Simulation summary

LAK predicts that PrFe2GaP (space group I4mm, No. 107) (remark: doubtful) has a density of states within about 0.2 eV of the Fermi level of 0.632 states/eV per atom.
MS2 predicts that Mo (space group Im-3m, No. 229) (at a pressure of 1.5 GPa) has a density of states within about 0.2 eV of the Fermi level of 0.586 states/eV per atom and a mean Fermi velocity of 8.219 10⁵ m/s.
DFT-LDA gives Au4CoIn2Sn (space group Pmm2, No. 25) a density of states within about 0.2 eV of the Fermi level of 0.838 states/eV per atom, a spin polarisation near the Fermi level of -60.62 % and a largest spin moment on one atom of 1.674 μB.
PBE+rVV10L gives 1T-RhTe2 ((0001) in-plane biaxial strain of -2.4%) a density of states within about 0.2 eV of the Fermi level of 0.517 states/eV per atom, a mean Fermi velocity of 6.439 10⁵ m/s, an energy relative to the unstrained cell of 11.63 meV/atom and a mean in-plane stress, positive in tension of -3.278 GPa.
DFT (r2SCAN) predicts that CrMoN2 (space group P63/mmc) has a density of states within about 0.2 eV of the Fermi level of 0.621 states/eV per atom.
DFT (PBE) predicts that cubic perovskite YRh3B ((110) in-plane biaxial strain of +4.5%) has a density of states within about 0.2 eV of the Fermi level of 0.738 states/eV per atom, an energy relative to the unstrained cell of 53.14 meV/atom and a mean in-plane stress, positive in tension of 11.93 GPa.
optB86b-vdW gives AgGaO2 (space group P4/mmm, No. 123) (remark: doubtful) a density of states within about 0.2 eV of the Fermi level of 0.179 states/eV per atom.
DFT-LDA gives Mn3Ge (space group Pm-3m, No. 221) a density of states within about 0.2 eV of the Fermi level of 1.146 states/eV per atom, a mean Fermi velocity of 1.989 10⁵ m/s, a spin polarisation near the Fermi level of 63.11 % and a largest spin moment on one atom of 1.527 μB. Measurements on it find an ordered moment of 0.87 μB (powder, for Mn, saturation magnetisation per Mn).